Calculated properties

| Formula | Symmetry | Case | Functional | Remark | Result | measured |
|---|---|---|---|---|---|---|
| cubic TiNbMo$_{4}$ | F$\bar{4}$3m | - | HSE06 | without LO-TO splitting | maximum zone-center phonon frequency (no LO-TO splitting) 372 1/cm | - |
| cubic In$_{3}$Ga | Pm$\bar{3}$m | - | SCAN | - | DOS within ~0.2 eV of E$_{F}$ 0.464 states/eV per atom; average Fermi velocity 11.58 10⁵ m/s | - |
| orthorhombic Al$_{2}$NP | Pmc2$_{1}$ | - | SCAN | - | effective mass of electrons 0.26 mₑ | - |
| InSb (indium antimonide) | - | +3.6% uniaxial deformation along [110] | PBEsol | - | mean atomic volume 34.8 Å3/atom | unstrained InSb (F-43m): volume = 33.98 Å³/atom (diffraction) |
| rhombohedral NiO (nickel oxide) | R$\bar{3}$m | -3% uniaxial deformation along [1$\bar{1}$00] | mBEEF | - | mean atomic volume 9.0 Å3/atom | unstrained NiO (Fm-3m): volume = 9.08 Å³/atom (diffraction) |
| In3Al | Cmmm | - | PET-MAD-S 1.6 (machine-learned potential) | - | lowest zone-centre optic mode frequency (negative when imaginary) -32.25 1/cm | - |
| SnBeSeTe | P63mc | - | BEEF-vdW | - | enthalpy of formation -0.30 eV/atom | - |
| orthorhombic FeCd$_{2}$ | Cmcm | constrained to the FeZn$_{2}$ lattice | LDA | - | total magnetic moment per atom 0.66 μ_B/atom | - |
| hexagonal VZr$_{2}$ | P6/mmm | - | r2SCAN | - | enthalpy of formation 0.21 eV/atom | - |
| trigonal MgY$_{2}$S$_{3}$ | P$\bar{3}$m1 | - | PBEsol | - | electrical resistivity at 300 K 39.5 μΩ cm | - |
| Ti2VMoN2 | Imm2 | - | PBEsol | - | DOS within ~0.2 eV of E$_{F}$ 0.737 states/eV per atom; shear modulus (VRH average) 99.27 GPa; E$_{Hill}$ 257.7 GPa; directionally averaged bare plasma frequency 2.971 eV; ⟨ρλ⟩ (orientational average) 14.90 10⁻¹⁶ Ω m²; Poisson's ratio ν$_{H}$ in the Hill approximation 0.298 | - |
| monoclinic Pb$_{6}$S$_{5}$Te | C2/m | - | HSE06 | - | calculated band gap 0.91 eV | - |
| tetragonal Zn$_{2}$Mg$_{3}$Te$_{5}$ | I$\bar{4}$m2 | - | r2SCAN | without LO-TO splitting | maximum zone-center phonon frequency (no LO-TO splitting) 299 1/cm | - |
| orthorhombic W$_{2}$Ti | Cmcm | - | r2SCAN | - | DOS within ~0.2 eV of E$_{F}$ 0.827 states/eV per atom | - |
| Y2ScRh3 | P4/mmm | - | PBEsol | - | bulk modulus B$_{0}$ 131 GPa | - |
| hexagonal PuCl$_{3}$ (plutonium trichloride) | P6$_{3}$/m | +4.5% equibiaxial strain in (0001) | WC | - | largest on-site spin moment 4.865 μ_B | - |